Calculated properties

PET-OMAD-S (machine-learned potential) run on SrMoSe4 (I4_1/amd) (remark: without LO-TO splitting) finished: top zone-centre optical mode = 359 cm^-1
r2SCAN meta-GGA run on Cu2FeAlO4 (P-3m1) (remark: doubtful: the run may have ended in a false, metastable or unconverged electronic or spin state) finished: net magnetic moment μ = 0.3 μB per atom
HSE06 hybrid DFT run on LuS2 (C2/m) finished: elastic Debye temperature θ_D = 292.5 K
rigid-ion Morse (force field) run on ordered Ge0.5Si0.5O2 (Cm), ordering with Cm symmetry, 75% of pairs unlike (remark: doubtful: it relaxed to a cell whose proportions differ from the given one's by over 8%) finished: mean atomic volume = 21 Å³/atom
GW (G₀W₀@HSE06) run on C18H14O2Se2 (P-1), ε_biax = -0.75% in the (010) plane finished: calculated E_g = 2.1 eV
HSE12s run on Nd2AlNO3 (I4mm) finished: net magnetic moment μ = 0.9 μB per atom
r2SCAN meta-GGA run on Ta7Cr (I4/mmm), on the lattice of V7Cr finished: mean density of states in a window of roughly ±0.2 eV centred on E_F = 0.832 states/eV per atom, VRH shear modulus G = 119.2 GPa, modulus of elasticity (Hill average) = 332.3 GPa, C11 = 675.3 GPa, C12 = 463.1 GPa, C13 = 436.4 GPa
PET-OMat-S (machine-learned potential) run on TaCo4Ge5 (P4/mmm) (remark: doubtful: the cell is unstable against strain in DFT) finished: C11 = 179.1 GPa, C12 = 147.8 GPa, C13 = 124.6 GPa, C33 = 177.6 GPa, C44 = 17.85 GPa
r²SCAN-L run on K2AcBiS4 (P2/m), lattice fixed to that of K2AcBiSe4 finished: electron band mass = 0.40 m₀
r2SCAN meta-GGA run on CaCu3SiGe3O12 (R-3) finished: net magnetic moment μ = 0.1 μB per atom
SevenNet-0 (machine-learned potential) run on Zr2WMoS8 (Pmm2) (remark: doubtful: it includes the strain energy of another functional's geometry) finished: E_f = -1.1 eV atom⁻¹
HSE06 hybrid DFT run on SrHOCl (C2/m) finished: calculated minimum direct energy gap = 6.425 eV
PET-OMat-S (machine-learned potential) run on Pd2Au8InSn (P-1), (001) biaxial strain, ε_∥ = -2.25%, ε_⊥ = 0 finished: ΔE vs. the undeformed cell = 15.93 meV per atom, average in-plane normal stress (+ tensile, − compressive) = -6.675 GPa
HSE06+D3(BJ) run on NiS2 (P63mc), -3.6% uniaxial strain along [11-20] finished: calculated E_g = 0.0 eV; vs lab value: unstrained NiS2 (cubic pyrite, Pa-3): band gap 0.3 eV (300 K, optical studies)
r²SCAN+D3(BJ) run on HgTcF6 (C2/m), +2.25% shear strain between [001] and [010] finished: ΔE vs. the undeformed cell = -0.120 meV per atom, shear component of the stress tensor = -0.041 GPa
DFT-LDA run on Ba2PtO2F2 (I4/mmm) finished: mean density of states in a window of roughly ±0.2 eV centred on E_F = 0.474 states/eV per atom